Calculated properties

Calculations on the (11-20) surface of PbSiGe2 in R3m, No. 160 (film thickness 4.2 Å) with DFT (PBE) yield a surface energy of 0.53 J m-2. With PBE+D3(BJ), we obtain for Sn2S3Se in C2/m, No. 12 an average volume per atom of 23.5 Å^3/atom. With DFT (PBEsol), we obtain for PtNi4Ti4GeSi2 in Pm, No. 6 (remark: doubtful: the average over energy may be far from the value at the Fermi level itself, and can even change the other way) a DOS within ~0.4 eV of E_F of 0.719 states/eV per atom. With AM05, we obtain for PdMnGe in P-62m, No. 189 a DOS within ~0.4 eV of E_F of 0.424 states/eV per atom, a spin polarization near E_F of -43.22 % and a maximum local spin moment of 3.313 μB. Calculations on a two-dimensional (2D) nanosheet of GaInS2 in P63mc, No. 186 (2 monolayers) with DFT (PBEsol) yield a calculated lowest direct bandgap of 1.435 eV. Calculations on the (010) surface of Mg4Se3Te in Cm, No. 8 (film thickness 8.6 Å) with DFT (PBEsol) yield a surface energy of 0.40 J m-2. With rVV10, we obtain for a two-dimensional (2D) nanosheet of NiMnCl2Br2 in C2/m, No. 12 (1 ML) a mean nearest-neighbour (NN) spacing of 2.518 angstrom, a height difference Δz between the highest and lowest atoms of 3.164 angstrom, a unit-cell edge length a of 3.677 angstrom and a lattice parameter b of 6.365 angstrom. Calculations on the (11-20) surface of In2CS in P3m1, No. 156 (film thickness 5.7 Å) with DFT (PBEsol) yield a mean nearest-neighbour (NN) spacing of 2.235 angstrom, a slab thickness between the outermost nuclei of 4.084 angstrom and a minimum distance between any two atoms of 2.099 angstrom. Experiment gives ScAlO3 (Pnma) a volume of 9.30 Å³/atom (293 K, diffraction). Calculations on scandium aluminate in R3c, No. 161 with DFT (PBE) yield an average volume per atom of 10.1 Å^3/atom. With r2SCAN meta-GGA, we obtain for Mn_Si in zinc-blende SiGe in F-43m, No. 216 (1 in every 16 substituted) a total spin moment m_s of the cell of 3 μB and a maximum local spin moment of 3.715 μB. With DFT-LDA, we obtain for Ge2SiN4 in Pm, No. 6 a calculated largest spacing between adjacent energy levels near the Fermi level of 2.781 eV and a calculated HOMO-LUMO gap of 2.781 eV. Measurements on MgO (Fm-3m) find an ionisation energy of 9.1 eV (UPS). With HSE06 hybrid DFT, we obtain for the (10-10) surface of wurtzite MgO in P63mc (14.3 Å film) a valence band maximum below the vacuum level of 6.53 eV. Calculations on WTe2CrO12 in Pmm2, No. 25 with DFT (PBE) (remark: doubtful) yield an average volume per atom of 13.6 Å^3/atom. Calculations on Al_As^0 (site 2 of 4) in Ga5AlAs6 in Cm, No. 8 (36-atom supercell) with DFT (PBE) (remark: doubtful) yield a total spin moment m_s of the cell of 0.216 μB and a maximum local spin moment of 0.017 μB. Calculations on the (11-20) surface of silver indium telluride in R3m, No. 160 (film thickness 7.0 Å) with DFT (PBE) yield an electron affinity (EA) of 4.48 eV. Calculations on the (010) surface of Ga2BaAs2 in P21/c, No. 14 (film thickness 10.1 Å) with DFT (PBE) yield a valence band maximum below the vacuum level of 4.02 eV. Calculations on Hf6In5 in P63/mmc with DFT (PBE) yield a formation energy of -0.12 eV/atom. Calculations on the (11-20) surface of Bi3AuGa2 in P6/mmm, No. 191 (film thickness 10.9 Å) with DFT (PBEsol) yield a mean nearest-neighbour (NN) spacing of 2.894 angstrom, a slab thickness between the outermost nuclei of 8.495 angstrom and a minimum distance between any two atoms of 2.795 angstrom. Calculations on the (001) surface of B27 titanium monosilicide (film thickness 9.9 Å) with WC (remark: doubtful: it includes the strain energy of another functional's geometry) yield a surface energy of 2.75 J m-2. Calculations on V_Ga^0 in GaInSc2N4 in Cmmm, No. 65 (32-atom supercell) with DFT (PBE) (remark: doubtful) yield a total spin moment m_s of the cell of 0.444 μB and a maximum local spin moment of 0.042 μB. In the lab, Si (Fd-3m) shows a volume of 20.02 Å³/atom (300 K, diffraction). With PET-OMAD-S (machine-learned potential), we obtain for Si in C2/m an average volume per atom of 20.8 Å^3/atom. Calculations on RbNaH2 in P4/mmm with PET-MAD-S 1.6+D3(BJ) (machine-learned potential) (remark: doubtful: the cell and its end members may not have kept one structure) yield a mixing enthalpy with respect to Fm-3m NaH and Fm-3m RbH of 114.7 meV per atom. Calculations on a (001)-oriented film of potassium chloride (≈12 Å thick, K → Au substitution at the outermost K sites) with DFT (PBEsol) yield a mean nearest-neighbour (NN) spacing of 2.672 angstrom, a height difference Δz between the highest and lowest atoms of 9.062 angstrom and a nearest-neighbour separation between a substitutional atom and the host film of 2.485 angstrom. Calculations on NbZr2SiN2 in Cm, No. 8 with PET-MAD-S 1.6 (machine-learned potential) yield an isotropic shear modulus μ (Hill approximation) of 44.36 GPa, a Hill Young's modulus E_H of 118.3 GPa and a highest Γ-point phonon frequency of the simulation cell of 719.6 cm-1. Calculations on SiC3 in P-4m2, No. 115 with GFN1-xTB (tight binding) (remark: doubtful: the cell and its end members may not have kept one structure) yield a mixing energy relative to Si and C in the Fd-3m structure of 585.3 meV per atom. Measurements on InLa3 (Pm-3m) find a volume of 32.88 Å³/atom (diffraction). Calculations on L12 InLa3 with r2SCAN meta-GGA yield an average volume per atom of 32.7 Å^3/atom. Calculations on the (10-10) surface of PdAuSn2 in P-3m1 (3.7 Å film) with DFT (PBE) yield a DOS within ~0.2 eV of E_F of 0.541 states/eV per atom. With DFT (PBE), we obtain for the (10-10) surface of PtMnTe2 in P-3m1, No. 164 (film thickness 14.8 Å) a surface energy of 0.25 J m-2. Calculations on Sb_Si in Sn3Ge2Si in P3m1, No. 156 (1 in every 4 substituted) with LAK yield a DOS within ~0.4 eV of E_F of 0.153 states/eV per atom. With DFT-LDA, we obtain for NiFeAs4 in R-3m, No. 166 a calculated VBM–CBM gap of 0.00 eV. Calculations on the (010) surface of Ti3ZrN4 in C2/m, No. 12 (film thickness 6.1 Å) with r²SCAN+D3(BJ) (remark: doubtful: it includes the strain energy of another functional's geometry) yield a surface energy of 3.39 J m-2. In experiments on HfO2 (hafnia), the formation enthalpy is -1113 kJ/mol (298.15 K). Calculations on t-hafnium oxide with rSCAN (remark: doubtful: it includes the strain energy of another functional's geometry) yield a formation energy of -3.90 eV/atom.